First-principles data

Q: What does r2SCAN, of the electrons alone, at long wavelengths give for ThNBr (P4/nmm)?
A: The birefringence is 0.246 and the refractive index is 2.319.

Task: estimate the Meep, on r2SCAN result for Sr3Pt3Zn (Cmcm) (gap: HSE06).
Answer: mask's difference in best focus between two pitches 10.8 nm and contrast of the mask's dense lines 95.8 %

Q: What does GW (G0W0@r2SCAN) give for calcite-type ScBO₃?
A: The calculated band gap is 7.6 eV.

Q: What does r²SCAN give for tetragonal ZrTaSi (I4/mmm, tetragonal)?
A: The phonon-limited resistivity at 300 K along the best direction is 15.67 μΩ cm, the ratio of the highest to the lowest resistivity by direction is 1.73, the phonon-limited resistivity at 77 K by Ziman's formula in r2SCAN is 2.56 μΩ cm, the rise of the phonon-limited resistivity with temperature at 300 K in r2SCAN is 0.374 % per K, the Drude lifetime of the electrons at 300 K in r2SCAN is 15.0 fs and the plasma energy in r2SCAN is 4.23 eV.

Q: What does Eliashberg theory (on r2SCAN's linear response, with PBEsol's spin-orbit correction) give for YPdPt4 (F-43m)?
A: The product of λ and the phonons' mean square energy in r2SCAN, with any correction for spin-orbit coupling is 56 meV² and the logarithmic mean energy of the phonons that couple in r2SCAN, with any correction for spin-orbit coupling is 8.9 meV.

Q: What does r²SCAN give for the (110) facet of chalcopyrite GaSb₀.₅As₀.₅?
A: The ionization potential is 4.9 eV.

Q: What does r2SCAN+U give for triclinic AgCu₂(O₂)(SO₄)₂ (P1̄, triclinic)?
A: The energy of formation is -1.1 eV per atom.

As measured, Al2O3 (R-3c) has a highest zone-centre phonon of 751 cm⁻¹ (corundum, ceramic, Raman backscattering).
Q: What does PBE0 give for alpha-Al₂O₃ (remark: without LO-TO splitting)?
A: The top optical phonon is 762 cm⁻¹.